## rhombohedral ordered Ta0.75Nb0.25Co2 (space group R3m)
GGA-PBE results
lattice constant a: 4.752 Å
lattice constant c: 23.28 Å
density: 12.12 g/cm³
mean distance to the nearest neighbour: 2.504 Å
shortest distance from Nb to its first shell of neighbours: 2.778 Å
longest distance from Nb to its first shell of neighbours: 2.904 Å

## 4H-silicon carbide, at 9 GPa
GGA-PBEsol results
lattice constant a: 3.039 Å
lattice constant c: 9.948 Å
density: 3.346 g/cm³
mean distance to the nearest neighbour: 1.861 Å
shortest distance from Si to its first shell of neighbours: 1.860 Å
longest distance from Si to its first shell of neighbours: 1.870 Å
lab value: SiC (4H, P63mc) at ambient pressure: a = 3.079, c = 10.073 Å, density 3.22 g/cm³ (298 K, from lattice parameters)

## Na2CO3 (space group C2/m), +1% biaxial strain in the (010) plane
GGA-PBE results
lattice constant a: 9.048 Å
lattice constant b: 5.312 Å
lattice constant c: 6.205 Å
density: 2.415 g/cm³
mean distance to the nearest neighbour: 1.696 Å
shortest distance from C to its first shell of neighbours: 1.302 Å
lab value: Na2CO3 (C2/m): a = 8.92, b = 5.245, c = 6.05 Å (single crystal, 295 K, single-crystal X-ray diffraction, on the paper's own axes); unstrained Na2CO3 (C2/m): density 2.53 g/cm³ (specific gravity)

## orthorhombic TaLaN2O (space group Fmmm), +2% uniaxial strain along [010]
r²SCAN results
lattice constant a: 7.886 Å
lattice constant b: 8.193 Å
lattice constant c: 8.231 Å
density: 9.090 g/cm³
mean distance to the nearest neighbour: 2.151 Å
shortest distance from Ta to its first shell of neighbours: 2.031 Å

## trigonal Mo3WSeTe7 (space group P3m1), -1.5% biaxial strain in the (0001) plane
r2SCAN+rVV10 results
lattice constant a: 3.456 Å
lattice constant c: 28.36 Å
density: 8.175 g/cm³
mean distance to the nearest neighbour: 2.681 Å
shortest distance from Te to its first shell of neighbours: 2.705 Å
longest distance from Te to its first shell of neighbours: 2.716 Å

## trigonal PbGeCO (space group P3m1)
PBE+D3(BJ) results
lattice constant a: 3.319 Å
lattice constant c: 6.736 Å
density: 7.954 g/cm³
mean distance to the nearest neighbour: 2.060 Å

## tetragonal Cu2Mg (space group I4/mmm)
GGA-PBE results
lattice constant a: 3.122 Å
density: 5.813 g/cm³
mean distance to the nearest neighbour: 2.596 Å
lab value: Cu2Mg (Fd-3m): density 5.76 g/cm³ (single crystal, 298 K)

## Na2H6SnO6, sheet
GGA-PBEsol results
lattice constant a: 5.895 Å
height between the outermost atoms: 3.729 Å

## orthorhombic PbRbI2Br (space group Pmmm)
LDA results
lattice constant a: 4.362 Å
lattice constant b: 5.672 Å
lattice constant c: 8.205 Å
density: 5.124 g/cm³
mean distance to the nearest neighbour: 3.204 Å
shortest distance from Rb to its first shell of neighbours: 4.006 Å

## tetragonal Zr2SnPbO6 (space group P4/mmm)
GGA-PBE results
lattice constant a: 4.180 Å
lattice constant c: 8.361 Å
density: 6.869 g/cm³
mean distance to the nearest neighbour: 2.261 Å

## GeSiO4 (space group P21)
GGA-PBEsol results
lattice constant a: 4.999 Å
lattice constant b: 5.038 Å
lattice constant c: 7.036 Å
density: 3.087 g/cm³
mean distance to the nearest neighbour: 1.665 Å
β of the conventional cell: 90.21 °

## trigonal Nb2CN (space group P3m1), +3.6% uniaxial strain along [1-100]
GGA-PBEsol results
lattice constant a: 3.338 Å
lattice constant c: 5.710 Å
density: 6.562 g/cm³
mean distance to the nearest neighbour: 2.017 Å
shortest distance from N to its first shell of neighbours: 2.015 Å
longest distance from N to its first shell of neighbours: 2.097 Å

## SnSi5Ge6 (space group Pmm2), -1.5% uniaxial strain along [010]
GGA-PBEsol results
lattice constant a: 3.992 Å
lattice constant b: 11.82 Å
lattice constant c: 5.664 Å
density: 4.319 g/cm³
mean distance to the nearest neighbour: 2.409 Å
shortest distance from Ge to its first shell of neighbours: 2.381 Å

## Sn2GeSi (space group R3m)
r²SCAN results
lattice constant a: 4.271 Å
lattice constant c: 21.34 Å
density: 4.996 g/cm³
mean distance to the nearest neighbour: 2.590 Å

## orthorhombic In2Sb2Se3Te3 (space group Imm2), -3% uniaxial strain along [001]
r²SCAN results
lattice constant a: 4.318 Å
lattice constant b: 5.998 Å
lattice constant c: 21.77 Å
density: 6.439 g/cm³
mean distance to the nearest neighbour: 2.913 Å
shortest distance from Te to its first shell of neighbours: 2.998 Å

## monoclinic cuprous chromite (CuCrO2) (space group C2/m), +0.5% biaxial strain in the (001) plane
GGA-PBEsol results
lattice constant a: 4.955 Å
lattice constant b: 2.973 Å
lattice constant c: 5.948 Å
density: 5.795 g/cm³
mean distance to the nearest neighbour: 1.872 Å
shortest distance from Cr to its first shell of neighbours: 1.974 Å

## monoclinic ordered InP0.25Sb0.75 (space group Cm), +1.6% biaxial strain in the (010) plane
GGA-PBEsol results
lattice constant a: 15.14 Å
lattice constant b: 4.448 Å
lattice constant c: 7.916 Å
density: 5.412 g/cm³
mean distance to the nearest neighbour: 2.707 Å
shortest distance from In to its first shell of neighbours: 2.582 Å

## Fe5Pt3Ni4 (space group Pm), -1.2% biaxial strain in the (001) plane
GGA-PBEsol results
lattice constant a: 5.086 Å
lattice constant b: 3.586 Å
lattice constant c: 8.214 Å
density: 12.77 g/cm³
mean distance to the nearest neighbour: 2.519 Å
shortest distance from Fe to its first shell of neighbours: 2.495 Å

## monoclinic CrZn3Ni3O8 (space group C2/m)
PBE+U results
lattice constant a: 10.40 Å
lattice constant b: 6.046 Å
lattice constant c: 5.998 Å
β of the conventional cell: 124.7 °

## Ta2Nb3C5 (space group P-6m2)
GGA-PBEsol results
lattice constant a: 3.025 Å
lattice constant c: 14.29 Å
density: 10.28 g/cm³
mean distance to the nearest neighbour: 2.254 Å

## rhombohedral AlInSc3N5 (space group R3m), +1.2% biaxial strain in the (0001) plane
LDA results
lattice constant a: 3.158 Å
lattice constant c: 37.49 Å
density: 5.335 g/cm³
mean distance to the nearest neighbour: 2.192 Å
shortest distance from N to its first shell of neighbours: 2.134 Å
longest distance from N to its first shell of neighbours: 2.277 Å

## hexagonal TiRuCN (space group P6_3mc), at 4 GPa
r²SCAN results
lattice constant a: 2.943 Å
lattice constant c: 11.07 Å
density: 6.999 g/cm³
mean distance to the nearest neighbour: 1.990 Å
shortest distance from C to its first shell of neighbours: 2.023 Å
longest distance from C to its first shell of neighbours: 2.310 Å

## orthorhombic TaPb2ScO6 (space group Amm2), +2% biaxial strain in the (001) plane
GGA-PBE results
lattice constant a: 8.334 Å
lattice constant b: 5.964 Å
lattice constant c: 5.868 Å
density: 8.384 g/cm³
mean distance to the nearest neighbour: 2.056 Å
shortest distance from Pb to its first shell of neighbours: 2.395 Å

## hexagonal Cu3Co5 (space group P-6m2)
GGA-PBE results
lattice constant a: 2.515 Å
lattice constant c: 16.57 Å
density: 8.877 g/cm³
mean distance to the nearest neighbour: 2.485 Å
shortest distance from Cu to its first shell of neighbours: 2.515 Å
longest distance from Cu to its first shell of neighbours: 2.591 Å